Computed values

- TiNbGe2Si2 [C2], (100) surface, 4.3 Å film: PET-OMat-S (machine-learned potential) surface energy 1.37 J m⁻²
- CaBe2Ge2 [P4/nmm], Ga substituting for Ge (4-fold site), 25% Ga: GGA-PBE near-Fermi-level density of states (DOS, window half-width ≈ 0.4 eV) 0.174 states/eV per atom
- yttrium orthoaluminate [R32]: HSE06@PBE calculated E_gap 5.90 eV
- CdMnSe2 [C2/m], neutral Mn on the Cd site, 32-atom supercell: GGA-PBEsol (remark: doubtful: the result may have an error that comes from the set-up or the analysis) average outward breathing displacement of the defect's nearest neighbours -0.074 Å
- FeCo3 [P2/m]: SevenNet-0 (machine-learned potential) incompressibility 98 GPa
- ordered TiSi0.5Ge0.5 [C2/m]: PET-MAD-S 1.6 (machine-learned potential) cell volume per atom 15.2 Å^3/atom
- MnP-type platinum monogermanide (010) [Pnma], 9.2 Å thick film: r2SCAN meta-GGA workfunction 4.95 eV
- Ge2Si [Imma], neutral Si on the Ge site (next to 2 Ge and 2 Si), 30-atom supercell: GGA-PBEsol average outward breathing displacement of the defect's nearest neighbours -0.040 Å, maximum host-atom displacement 0.041 Å
- TaVO5 [Pmm2], N incorporated on the O sublattice (site 3 of 6), doped with 5% nitrogen: TPSS total magnetization of the cell 1 μB, highest spin moment of any atom 0.511 μB
- fluorite-type cobalt disilicide, neutral Co on the Si site, supercell size: 48 atoms, chemical potential limit: Si-rich: r2SCAN meta-GGA (remark: doubtful) E_f 2.38 eV
- NiSe [R3m], neutral Se vacancy, 30-atom cell: DFT-LDA near-Fermi-level density of states (DOS, window half-width ≈ 0.4 eV) 0.615 states/eV per atom
- PtPdCu2 (010) [C2/m], 8.2 Å thick film: EAM (force field) surface energy 2.17 J m⁻²
- Hg4ZnSe5 [R3m], (11-20) surface, 6.4 Å film: GGA-PBE ionization energy 5.32 eV
- alpha-cristobalite germanium dioxide: PET-OMat-S (machine-learned potential) cell volume per atom 15.7 Å^3/atom; vs experimental value: GeO2 (P42/mnm): volume = 9.20 Å³/atom (diffraction)
- Ti4FeCo5Ga2 [Amm2]: r2SCAN meta-GGA (remark: doubtful) near-Fermi-level density of states (DOS, window half-width ≈ 0.4 eV) 0.978 states/eV per atom, electron spin polarization in an energy window around EF -30.07 %, highest spin moment of any atom 2.484 μB
- HfTi2GeO8 [P2/m], neutral Ge on the Ti site, 24-atom supercell: B3LYP calculated max. energy gap near EF 3.628 eV, calculated energy gap between occupied and unoccupied states 3.628 eV